Simulation summary

With PBEsol, we obtain for MgMn4S3Se2 (R3m, No. 160) (remark: not the ground state) a stiffness matrix element C13 of 32.61 GPa, a stiffness matrix element C33 of 73.32 GPa, a stiffness matrix element C44 of 12.22 GPa, a maximum local spin moment of 4.318 μ_B, a ν_VRH of 0.362 and an isotropic aggregate V_P of 4.235 km/s.

With PBEsol, we obtain for titanium scandium nitride (Ti2ScN) (R-3m, No. 166) a stiffness matrix element C13 of 49.13 GPa, a stiffness matrix element C33 of 244.4 GPa, a stiffness matrix element C44 of 27.99 GPa, a ν_VRH of 0.293, an isotropic aggregate V_P of 6.778 km/s and a transverse wave speed c_T in a polycrystalline solid of 3.667 km/s.

Calculations on iron platinum nickel nitride (Fe2PtNiN) (P4/mmm, No. 123) with rVV10 yield a stiffness matrix element C13 of 143.7 GPa, a stiffness matrix element C33 of 348.5 GPa, a stiffness matrix element C44 of 76.28 GPa, a maximum local spin moment of 2.511 μ_B, a magnetocrystalline anisotropy energy (positive for an easy axis) of 0.274 meV/atom and a uniaxial magnetocrystalline anisotropy constant K_u (positive for easy axis) of 3.783 MJ/m³.

Calculations on Li3NbSeTe3 (R3m, No. 160) with PBEsol yield a stiffness matrix element C13 of 7.88 GPa, a stiffness matrix element C33 of 13.05 GPa, a stiffness matrix element C44 of 7.64 GPa, a ν_VRH of 0.304, an isotropic aggregate V_P of 1.930 km/s and a transverse wave speed c_T in a polycrystalline solid of 1.024 km/s.

With r²SCAN, we obtain for CoNi3 (I4/mmm) a stiffness matrix element C13 of 171.3 GPa, a stiffness matrix element C33 of 298.9 GPa, a stiffness matrix element C44 of 148.3 GPa, a maximum local spin moment of 1.984 μ_B, a ν_VRH of 0.291 and an isotropic aggregate V_P of 6.237 km/s. As measured, CoNi3 (alloy, Fm-3m) has an ordered moment of 1.9 μB (for Co, neutron diffuse scattering).

With PBEsol, we obtain for intermetallic CoNi12Li3 (P4/mmm, No. 123) a stiffness matrix element C13 of 139.0 GPa, a stiffness matrix element C33 of 214.1 GPa, a stiffness matrix element C44 of 118.1 GPa, a maximum local spin moment of 1.725 μ_B, a ν_VRH of 0.297 and an isotropic aggregate V_P of 5.880 km/s.

Calculations on sodium chromium telluride (NaCrTe2) (R-3m, No. 166) (in the unit cell of AgCrTe2) with PET-OMat-S (machine-learned potential) (remark: doubtful: the result may have an error that comes from the set-up or the analysis) yield a stiffness matrix element C13 of 40.10 GPa.

Calculations on intermetallic VIr (P4/mmm, No. 123) (in the unit cell of VCu) with PBEsol yield a stiffness matrix element C13 of 339.3 GPa, a stiffness matrix element C33 of 539.5 GPa, a stiffness matrix element C44 of 167.8 GPa, a ν_VRH of 0.372, an isotropic aggregate V_P of 6.272 km/s and a transverse wave speed c_T in a polycrystalline solid of 2.832 km/s.

With PBEsol, we obtain for Na2Nb2Se3S (P3m1) a stiffness matrix element C13 of 36.39 GPa, a stiffness matrix element C33 of 121.0 GPa, a stiffness matrix element C44 of 37.91 GPa, a ν_VRH of 0.239, an isotropic aggregate V_P of 4.939 km/s and a transverse wave speed c_T in a polycrystalline solid of 2.892 km/s.

Calculations on Ca2BiI (R-3m) with LDA yield a stiffness matrix element C13 of 20.82 GPa, a stiffness matrix element C33 of 42.57 GPa, a stiffness matrix element C44 of 20.16 GPa, a ν_VRH of 0.258, an isotropic aggregate V_P of 3.221 km/s and a transverse wave speed c_T in a polycrystalline solid of 1.840 km/s.

Calculations on scandium indium lead bromide (ScInPbBr6) (P312, No. 149) with PBEsol yield a stiffness matrix element C13 of 11.82 GPa, a stiffness matrix element C33 of 15.14 GPa, a stiffness matrix element C44 of 6.78 GPa, a ν_VRH of 0.364, an isotropic aggregate V_P of 2.269 km/s and a transverse wave speed c_T in a polycrystalline solid of 1.049 km/s.

Calculations on WCo2Zn (P4/mmm) with r²SCAN yield a stiffness matrix element C13 of 183.4 GPa, a stiffness matrix element C33 of 290.3 GPa, a stiffness matrix element C44 of 157.0 GPa, a ν_VRH of 0.293, an isotropic aggregate V_P of 5.504 km/s and a transverse wave speed c_T in a polycrystalline solid of 2.977 km/s.